Simulation summary

[r2SCAN+rVV10] SrTlAs (Pnma, #62): theoretical minimum direct band gap = 0.70 eV
[HSE06 hybrid DFT] LiCrTiS4 (P2/m, #10): theoretical minimum direct band gap = 1.03 eV
[HSE06 hybrid DFT] alpha-BiI (C2/m): theoretical minimum direct band gap = 1.17 eV [experimental value: band gap 0.17 eV (roughly, a direct gap, at 80 K, by angle-resolved photoemission, on a single crystal)]
[r2SCANh] AsCl5 (Pmmn, #59): theoretical minimum direct band gap = 2.62 eV, D_calc = 2.32 g/cm³
[HSE06 hybrid DFT] Hg2SnSe4 (P-42m, #111): theoretical minimum direct band gap = 1.08 eV, D_calc = 6.65 g/cm³ [experimental value: Hg2SnSe4 (thiogallate (defect chalcopyrite), I-4): density 7.03 g/cm³]
[r2SCAN+rVV10] CsNaMoSe4 (I-4): theoretical minimum direct band gap = 1.33 eV
[HSE06 hybrid DFT] (H3O)GeCl3 (R3, #146): theoretical minimum direct band gap = 5.34 eV
[HSE06 hybrid DFT] Tl3HgBr5 (P4/mmm, #123): theoretical minimum direct band gap = 2.66 eV
[r2SCAN meta-GGA] ZnSn(BO3)2 (R-3): theoretical minimum direct band gap = 4.34 eV
[HSE06 hybrid DFT] Ca2AsH (Cmcm, #63): theoretical minimum direct band gap = 2.04 eV, D_calc = 3.05 g/cm³, formation energy with respect to competing phases = 0 meV/atom
[HSE06 hybrid DFT] SrPbTi2O6 (I4mm, #107): theoretical minimum direct band gap = 3.58 eV
[r2SCAN+rVV10] LiN3 (C2/m, #12): theoretical minimum direct band gap = 4.60 eV
[HSE06 hybrid DFT] CaTe2 (Pa-3, #205): theoretical minimum direct band gap = 2.64 eV
[HSE06 hybrid DFT] Ruddlesden-Popper Ba2PbO4 (I4/mmm): theoretical minimum direct band gap = 3.28 eV, D_calc = 7.37 g/cm³, formation energy with respect to competing phases = -25 meV/atom [experimental value: density 7.34 g/cm³ (tetragonal)]
[HSE06 hybrid DFT] Mg6SbAsN2 (P4/mmm, #123): theoretical minimum direct band gap = 1.89 eV, theoretical band gap with SOC = 1.67 eV, formation energy with respect to competing phases = 4 meV/atom
[HSE06 hybrid DFT] Ba2PbTiO6 (Fm-3m, #225): theoretical minimum direct band gap = 3.00 eV